Simulation summary

With MACE-MPA-0 (machine-learned potential), we obtain for CsLiNiF6 [F-43m] (remark: without LO-TO splitting) a highest-frequency Γ mode without LO–TO splitting of 534 cm^-1.
With MACE-MPA-0 (machine-learned potential), we obtain for Ga8P3NAs4 [No. 160] (remark: without LO-TO splitting) a highest-frequency Γ mode without LO–TO splitting of 370 cm^-1.
With DFT (PBE), we obtain for HfAl [No. 187] (remark: without LO-TO splitting) a highest-frequency Γ mode without LO–TO splitting of 291 cm^-1.
With DFT (PBEsol), we obtain for anti-La2O3-type Mg3Sb2 (biaxial ε∥ = -1%, (10-10) plane) (remark: without LO-TO splitting) a highest-frequency Γ mode without LO–TO splitting of 249 cm^-1.
With DFT (PBE), we obtain for GeHf5N8 [Pm] (remark: without LO-TO splitting) a highest-frequency Γ mode without LO–TO splitting of 852 cm^-1.
Calculations on InGaAsBi [No. 25] with DFT (PBE) (remark: doubtful: differences from other cells or methods may come from unequal k-meshes, smearings or other settings; without LO-TO splitting) yield a highest-frequency Γ mode without LO–TO splitting of 199 cm^-1.
With r2SCAN+D3(BJ), we obtain for LiOH [P4/nmm] (-2.4% uniaxial strain along [110]) (remark: without LO-TO splitting) a highest-frequency Γ mode without LO–TO splitting of 3860 cm^-1. Experiment gives unstrained LiOH (P4/nmm) a highest zone-centre phonon of 3678 cm⁻¹ (powder, infrared absorption).
Calculations on trigonal Te [No. 152] with TPSS (remark: without LO-TO splitting) yield a highest-frequency Γ mode without LO–TO splitting of 133 cm^-1. When it is measured, the highest zone-centre phonon is 144 cm⁻¹ (crystalline tellurium (helical chains), Raman spectroscopy).
Calculations on Cd2SeTe [P3m1] with PBE+D3+U (remark: without LO-TO splitting) yield a highest-frequency Γ mode without LO–TO splitting of 175 cm^-1.
With PBE+D3(BJ), we obtain for ZrSSe [P3m1] (remark: without LO-TO splitting) a highest-frequency Γ mode without LO–TO splitting of 309 cm^-1.
With PET-OMat-S (machine-learned potential), we obtain for B2NSb [P3m1] (remark: without LO-TO splitting) a highest-frequency Γ mode without LO–TO splitting of 871 cm^-1.
With PBE+D3, we obtain for tetragonal AgI (under biaxial strain of +3% in the (001) plane, other dimensions fixed) (remark: without LO-TO splitting) a highest-frequency Γ mode without LO–TO splitting of 111 cm^-1. Experiment gives AgI (P63mc) a highest zone-centre phonon of 112 cm⁻¹ (nanostructure, Raman scattering).